Calculated properties

Crystal	Space group	Functional	Remark	Result	lab value
CsCuI2	I-4m2	HSE06	-	calculated minimum direct energy gap 3.27 eV	-
HgSnTe4Tl2	C222	r2SCAN+rVV10	-	calculated minimum direct energy gap 0.54 eV	-
AuF6Li	R-3	HSE06	-	calculated minimum direct energy gap 4.29 eV	-
CaSnS2	R-3m	vdW-DF-cx	-	calculated minimum direct energy gap 1.22 eV	-
BiO6RbTi2	I4mm	HSE06	-	calculated minimum direct energy gap 4.19 eV	-
Hg2P2Se6	P-31c	HSE06	-	calculated minimum direct energy gap 1.35 eV	-
MnO3Sm	R-3	r2SCAN+U	4f levels left out	calculated minimum direct energy gap 0.34 eV	-
CsTlSnSe3	Cmc21	HSE06	-	calculated minimum direct energy gap 0.89 eV	-
Cl2HLuO	P21/m	r2SCAN+D4	-	calculated minimum direct energy gap 5.38 eV	-
ClHfN	R-3m	HSE06	-	calculated minimum direct energy gap 3.64 eV	smallest direct gap = 4.0 eV (powder, optical spectroscopy)
I2PdRhTe2	C2/m	HSE06	-	calculated minimum direct energy gap 0.66 eV	-
GeHg2O6Si	Pmn21	HSE06	-	calculated minimum direct energy gap 4.05 eV	-
F6Na3Sc	P21/c	HSE06	-	calculated minimum direct energy gap 9.18 eV; density 2.85 g/cm3; signed distance to the hull of all other phases (positive above) -19 meV atom⁻¹	density = 2.87 g/cm³ (β, X-ray density, X-ray diffraction)
Ca2Fe2NaO5	C2	r2SCAN+U	-	calculated minimum direct energy gap 1.53 eV	-
Ag5Ba2S6Y	C2/m	HSE06	-	calculated minimum direct energy gap 2.38 eV; density 5.55 g/cm3; signed distance to the hull of all other phases (positive above) -6 meV atom⁻¹	-
LuO4P	P4/nbm	HSE06	-	calculated minimum direct energy gap 6.62 eV	LuO4P (I41/amd): band gap = 8.27 eV (approximate value)
INO2	P21/m	HSE06	-	calculated minimum direct energy gap 2.98 eV	-
RbBaBiSnTe4Se	Cmc21	r2SCAN+rVV10	-	calculated minimum direct energy gap 0.39 eV	-
AgAsNiO4	R-3	r2SCAN+U	-	calculated minimum direct energy gap 2.40 eV	-
Cl6Cu2Ti	P-3	HSE06	-	calculated minimum direct energy gap 1.97 eV	-
natisite-type GeLi2O5Ti	-	HSE06	-	calculated minimum direct energy gap 5.90 eV; density 3.68 g/cm3; signed distance to the hull of all other phases (positive above) -1 meV atom⁻¹	-
Ba2AcTaO6	I4/m	HSE06	-	calculated minimum direct energy gap 5.27 eV	-
CuF4Rb	I4/mcm	HSE06	-	calculated minimum direct energy gap 3.38 eV	-
Cl4Mo3Se4	P3m1	HSE06	-	calculated minimum direct energy gap 1.50 eV	-